hybrid DFT (HSE06) predicts that MgS (space group Cmc21) has a calculated E_gap of 4.5 eV. DFT (r2SCAN) gives monoclinic AuAg3 (space group C2/m) a calculated E_gap of 0.0 eV. When GeP (C2/m) is measured, the band gap is 0.9 eV. r2SCAN+D3(BJ) predicts that rhombohedral germanium monophosphide (GeP) (space group R3m) has a calculated E_gap of 0.0 eV. DFT (r2SCAN) gives the (10-10) surface plane of trigonal Fe2Co (space group P-3m1) (d_slab = 6.9 Å) a calculated E_gap of 0.0 eV. DFT (PBEsol) gives Hf5TiTe6 (space group P-62m) a calculated E_gap of 0.0 eV. BEEF-vdW gives the (001) surface plane of orthorhombic Ba2IrO3 (space group Immm) (d_slab = 13.3 Å) a calculated E_gap of 0.0 eV. HISS predicts that the (0001) surface plane of hexagonal TaRh3 (space group P6_3/mmc) (d_slab = 4.4 Å) has a calculated E_gap of 0.0 eV. DFT (LDA) gives the (11-20) surface plane of trigonal Li2BaSrBi2 (space group P-3m1) (d_slab = 7.4 Å) a calculated E_gap of 0.4 eV.